Within r2SCAN, from the optical spectrum, SnZrSm [No. 129] is found to have a plasma energy of the free electrons of 1.85 eV.
an In₄CdAs₄Se(112̄6) slab [No. 160] was studied in r2SCAN+rVV10, where its surface energy equals 0.84 J/m².
Within PBEsol+U, on the structure from r2SCAN+U, of the electrons alone, at long wavelengths, iron orthogermanate [No. 227] is found to have a birefringence of 0.001 and a refractive index of 2.203.
a NiCaAs₂O₇(010) slab [No. 2] was studied in r2SCAN+U, where its ionization energy equals 7.55 eV.
Hf2ZrC2 [R-3m] was studied in DFT (r2SCAN), where its volume equals 15.2 Å³ per atom.
Ni₇Li₃P₄ [No. 12] was studied in DFT (r2SCAN), where its formation energy equals -0.59 eV per atom.
a Sc₅CuS₈(100) slab [No. 216] was studied in DFT (r2SCAN), where its surface energy equals 0.46 J/m².
Na₃BP₂ [No. 14] (compare: mixture) was studied in DFT (LDA), where its calculated band gap in LDA equals 1.86 eV.
Within DFT (r2SCAN), Ti8C2N3 [C2/m] is found to have a shear modulus of 111 GPa and a Young's modulus of 278 GPa.
Ca2AgGa3 [Cm] was studied in anisotropic Eliashberg theory in r2SCAN, where its superconducting temperature by anisotropic Eliashberg theory in r2SCAN, with any correction for spin-orbit coupling equals 0.4 K.
Within DFT (r2SCAN), PbPo [Fm-3m] is found to have a volume of 37.0 Å³ per atom. In experiments on it, the volume is 35.77 Å³/atom (diffraction).
Within DFT (r2SCAN), a TiHfSb(116) slab [No. 139] is found to have a surface energy of 1.54 J/m².
The (210) surface of Mo3Os2C [P4132] was studied in DFT (r2SCAN), where its surface energy equals 3.04 J/m².
Sn₃Sc₇N₂ [No. 139] was studied in DFT (r2SCAN), where its volume equals 19.3 Å³ per atom.
Within Boltzmann equation in r2SCAN+rVV10, with Mg's mass set to 112.4, ordered Mg₀.₂Cd₀.₈S [No. 82] (temperature: 300, mass of: Mg, mass: 112.4) is found to have a share of the lattice thermal conductivity that is tunnelling between modes at 300 K by the Boltzmann equation in r2SCAN, with one element's mass changed of 1.24 %, a share of the heat-carrying phonons' scattering that is by four-phonon collisions at 300 K by the Boltzmann equation in r2SCAN, with one element's mass changed of 28.5 %, a free path beyond which half of the heat is carried at 300 K by the Boltzmann equation in r2SCAN, with one element's mass changed of 161.6 nm, a lattice thermal conductivity along a at 300 K by the Boltzmann equation in r2SCAN, with one element's mass changed of 10.93 W/(m K), a lattice thermal conductivity along b at 300 K by the Boltzmann equation in r2SCAN, with one element's mass changed of 10.93 W/(m K) and a lattice thermal conductivity along c at 300 K by the Boltzmann equation in r2SCAN, with one element's mass changed of 8.91 W/(m K).
Mg4Te3S [P-43m] was studied in r2SCAN+rVV10, where its density equals 3.51 g/cm³, its energy above competing phases equals 48 meV/atom and its cohesive energy equals 3.38 eV/atom.